Computed values

Calculations on Sr₃Cu₂Sc₂O₅S₂ (space group No. 139) with r²SCAN yield a volume per atom of 15.3 Å³ per atom. Experimentally, it has a volume of 15.42 Å³/atom (diffraction).